First-principles data

orthorhombic Cd2HgS2Se in Cmc21 by PBEsol => calculated smallest direct gap 0.361 eV
tetragonal Cs2SnCl2At2 in I4/mmm, (100) surface plane, 13.9 Å film by HSE06 => calculated smallest direct gap 2.441 eV
rhombohedral Ca2SCl2 in R-3m by r2SCAN+D3(BJ) => calculated smallest direct gap 4.676 eV
tetragonal SrHN in I4mm, (110) surface plane, 7.9 Å film by HSE06 (remark: doubtful: the cell's symmetry or starting geometry may have kept it from a lower structure) => calculated smallest direct gap 1.618 eV
tetragonal RbSrSb in P4/nmm by PBEsol => calculated smallest direct gap 1.210 eV
monoclinic Mg2CdZnS4 in Cm by HSE06 => calculated smallest direct gap 3.291 eV
monoclinic ZrPt4S5Se5 in Cm, two-dimensional crystal, 2 layers by HISS+SOC => calculated smallest direct gap 1.786 eV
Bi3Sb3S4Te5 in P1, sheet, 2 layers by HSE06+D3 => calculated smallest direct gap 0.812 eV
monoclinic Zr2Sn2S7Se in Pm, two-dimensional crystal, 1 layer by rVV10 => calculated smallest direct gap 0.535 eV
monoclinic ordered Si0.5Ge0.25Sn0.25 in P2/m, (100) surface plane, 13.3 Å film, hydrogen-capped by r2SCAN => calculated smallest direct gap 0.291 eV
tetragonal CdHg4SSe4 in I-4m2, (100) surface plane, 8.6 Å film by PBEsol => calculated smallest direct gap 0.657 eV
rhombohedral BaSiF6 in R-3m, (11-20) surface plane, 7.2 Å film by HSE06 => calculated smallest direct gap 9.174 eV
orthorhombic PbSn2S2Se in Cmc21, (110) surface plane, 11.3 Å film by HISS (remark: doubtful: the cell's symmetry or starting geometry may have kept it from a lower structure) => calculated smallest direct gap 2.197 eV
hexagonal MoN2 in P-6m2 by r2SCAN+SOC => calculated smallest direct gap 1.286 eV
rhombohedral MgCd4S3Se2 in R3m, (11-20) surface plane, 8.3 Å film by r2SCAN => calculated smallest direct gap 2.160 eV
MgTe in R-3m, sheet, 1 layer by rVV10 => calculated smallest direct gap 2.738 eV [measured: bulk MgTe (F-43m): band gap = 3.6 eV]